Calculations on w-BN (+1% biaxial strain parallel to (0001)) with DFT-LDA yield a V/N of 5.9 Å3/atom. As measured, unstrained BN (F-43m) has a volume of 5.91 Å³/atom (diffraction). With DFT (PBEsol), we obtain for Hf3Nb2N5 [R-3m] (-0.5% uniaxial strain parallel to [1-100]) a V/N of 11.0 Å3/atom. With DFT (PBEsol), we obtain for Cs2GeCl6 [Fm-3m] a V/N of 29.5 Å3/atom. Experiment gives it a volume of 29.56 Å³/atom (diffraction). Calculations on wurtzite CdS [P63mc] with PET-OMAD-S (machine-learned potential) yield a V/N of 24.8 Å3/atom. Experimentally, it has a volume of 25.12 Å³/atom (diffraction). With DFT (PBE), we obtain for GeSn5O6 [Cm] a V/N of 18.3 Å3/atom. Calculations on CdHgZr2S6 [R32] (-0.8% biaxial strain parallel to (0001)) with DFT (PBEsol) yield a V/N of 21.9 Å3/atom. Calculations on Cu2InGaO4 [P2/m] (-1% uniaxial strain parallel to [100]) with revPBE+D3(BJ) yield a V/N of 12.5 Å3/atom. With DFT (PBE), we obtain for ZrTiInN [P-6m2] (-1.5% biaxial strain in the (0001) plane) a V/N of 15.8 Å3/atom. Calculations on Co2Pd [I4/mmm] with EAM (force field) yield a V/N of 12.6 Å3/atom. Calculations on W4SSe7 [Pm] (-0.5% biaxial strain parallel to (001)) with PET-OMAD-S+D3(BJ) (machine-learned potential) yield a V/N of 18.4 Å3/atom. With DFT (PBEsol), we obtain for Nb2S5 [I4/mmm] (at 2 GPa) a V/N of 32.3 Å3/atom. With MACE-MPA-0 (machine-learned potential), we obtain for BiRu2AsO6 [R3] (at 6 GPa) a V/N of 11.8 Å3/atom. Calculations on Mg2CdZnO4 [P4/mmm] (at 12 GPa) with DFT (PBE) yield a V/N of 10.4 Å3/atom. With PET-MAD-S 1.6 (machine-learned potential), we obtain for Cs2O [R-3m] (remark: doubtful: it relaxed to a cell whose proportions differ from the given one's by over 8%) a V/N of 40.3 Å3/atom. Experimentally, it has a volume of 33.10 Å³/atom (diffraction). Calculations on V2Mn2AlB3 [P6_3/mmc] with DFT (PBE) yield a V/N of 10.7 Å3/atom. Calculations on Cd3BN3 [P4/mmm] with WC yield a V/N of 13.3 Å3/atom. Calculations on NiMn2Se4 [Fd-3m] (+1.5% uniaxial strain parallel to [001]) with DFT (PBE) (remark: doubtful) yield a V/N of 19.5 Å3/atom. Calculations on Ti4NiCu3Al4 [Pm] (-1.5% biaxial strain parallel to (001)) with PET-OMat-S (machine-learned potential) yield a V/N of 14.2 Å3/atom. With PET-OMat-S (machine-learned potential), we obtain for PtNi3GeSi3 [Pm] a V/N of 13.4 Å3/atom. With DFT (PBEsol), we obtain for PtCu [P4/mmm] (at 6 GPa) a V/N of 12.9 Å3/atom. Calculations on PdSe [P6_3mc] with PET-OMAD-S (machine-learned potential) yield a V/N of 21.5 Å3/atom. Measurements on PdSe (P42/mbc) find a volume of 19.50 Å³/atom (153 K, diffraction). With PET-OMat-S (machine-learned potential), we obtain for CdMnTe2 [Pmmm] a V/N of 26.9 Å3/atom. With PET-MAD-S 1.6 (machine-learned potential), we obtain for ZrTiO4 [Cm] (-2.4% biaxial strain parallel to (010)) a V/N of 13.0 Å3/atom. With DFT (PBE), we obtain for TaNbMo2 [P2/m] a V/N of 16.9 Å3/atom.